DFT results

Formula  Space group  System  Theory  Result  experiment
AgAlSe2  P42/m  -  r²SCAN  lattice parameter along the a axis 6.265 angstrom; cell length c 6.121 angstrom  -
cubic magnesium silicide  -  Ca_Mg defect, 1-in-16 replacement  r²SCAN  lattice parameter along the a axis 6.385 angstrom; ⟨dNN⟩ (dopant site, 4-fold coordination) 2.833 angstrom; change in average atomic volume 2.731 %  -
MgSc4Ag2Zn  R-3m, rhombohedral  -  r²SCAN  lattice parameter along the a axis 4.859 angstrom; cell length c 23.84 angstrom  -
Ba5Bi2O2  P4/mmm  Se substituting for Bi (12-fold site), 1 in 8  r²SCAN  lattice parameter along the a axis 5.351 angstrom; cell length c 10.88 angstrom; ⟨dNN⟩ (dopant site, 12-fold coordination) 3.703 angstrom; change in average atomic volume 0.327 %  -
SrCaO2  I41/amd, tetragonal  -  HSE06  lattice parameter along the a axis 5.009 angstrom; cell length c 9.943 angstrom; mass per unit volume 4.252 g/cm^3; ⟨dNN⟩ 2.419 angstrom; average nearest-neighbor distance around O (CN = 6) 2.500 angstrom  -
SrLaAgSTe2  Cmcm, orthorhombic  Bi_Te defect, 1-in-12 replacement  r²SCAN  lattice parameter along the a axis 4.462 angstrom; unit-cell parameter b 14.63 angstrom; cell length c 10.99 angstrom; ⟨dNN⟩ at the dopant site 2.855 angstrom; change in average atomic volume -0.005 %  -
gold monoiodide (AuI)  C2/m, monoclinic  -  rVV10  lattice parameter along the a axis 7.690 angstrom; unit-cell parameter b 5.904 angstrom; cell length c 6.385 angstrom; mass per unit volume 7.510 g/cm^3; ⟨dNN⟩ 2.669 angstrom; conventional-cell β 98.76 °  AuI (P42/ncm): density = 8.25 g/cm³ (293 K, pycnometry)
BaLa8Ir4  C2/m, monoclinic  -  PBEsol  lattice parameter along the a axis 20.27 angstrom; unit-cell parameter b 4.248 angstrom; cell length c 13.77 angstrom; mass per unit volume 7.557 g/cm^3; ⟨dNN⟩ 2.948 angstrom; conventional-cell β 131.6 °  -
NbMo6  R-3, rhombohedral  -  r²SCAN  lattice parameter along the a axis 11.86 angstrom; cell length c 2.746 angstrom  -
HfZr4Ag  P4/mmm, tetragonal  -  r²SCAN  lattice parameter along the a axis 3.193 angstrom; cell length c 12.99 angstrom  -
CuIn3P2Te2  P-4m2, tetragonal  S_P defect, 1-in-8 replacement  r²SCAN  lattice parameter along the a axis 4.310 angstrom; cell length c 12.16 angstrom; ⟨dNN⟩ (dopant site, 4-fold coordination) 2.658 angstrom; change in average atomic volume 1.024 %  -
Zr5GaSn2  I4/mcm  -  r²SCAN  lattice parameter along the a axis 11.19 angstrom; cell length c 5.522 angstrom; mass per unit volume 7.329 g/cm^3; ⟨dNN⟩ 2.869 angstrom; smallest interatomic separation 2.761 angstrom  -
Mg4La2RhAg  Amm2, orthorhombic  K_La defect (13-fold site), 1-in-8 replacement  r²SCAN  lattice parameter along the a axis 8.263 angstrom; unit-cell parameter b 4.506 angstrom; cell length c 10.52 angstrom; ⟨dNN⟩ (dopant site, 13-fold coordination) 3.488 angstrom; change in average atomic volume 0.827 %  -
lithium metasilicate (Li2SiO3)  Cmc21, orthorhombic  -  r²SCAN  lattice parameter along the a axis 9.357 angstrom; unit-cell parameter b 5.359 angstrom; cell length c 4.644 angstrom  a = 9.394, b = 5.404, c = 4.649 Å (298 K, diffraction, on the paper's own axes)
WC-type MoN  P-6m2  La substituting for Mo, 12.5% La  r²SCAN  lattice parameter along the a axis 2.946 angstrom; cell length c 2.913 angstrom; ⟨dNN⟩ (dopant site, 6-fold coordination) 2.423 angstrom; change in average atomic volume 8.656 %  -
Ag5Cu  Amm2, orthorhombic  Li_Cu defect, 1-in-6 replacement  r²SCAN  lattice parameter along the a axis 4.688 angstrom; unit-cell parameter b 2.846 angstrom; cell length c 14.84 angstrom; ⟨dNN⟩ (dopant site, 12-fold coordination) 2.856 angstrom; change in average atomic volume 0.467 %  -